{"formula": "magnesium sulfide MgS2", "sg": "Pa-3", "case": "biaxially strained by +2% in the (001) plane", "xc": "vdW-DF3-opt2", "volume [Å³ per atom]": 19.4}
{"formula": "intermetallic RhPt2Al3", "sg": "P4/mmm", "xc": "SCAN", "volume [Å³ per atom]": 13.6}
{"formula": "MgCu2SiS4", "sg": "Pmn21", "case": "+1% biaxial strain in the (001) plane", "measured": "unstrained MgCu2SiS4 (Pmn21): volume = 18.83 Å³/atom (293 K, diffraction)", "xc": "TM", "remark": "doubtful: the cell may not be fully relaxed", "volume [Å³ per atom]": 18.5}
{"formula": "titanium molybdenum gallium carbide TiMo3Ga2C2", "sg": "P3m1", "xc": "DFT-LDA", "volume [Å³ per atom]": 12.8}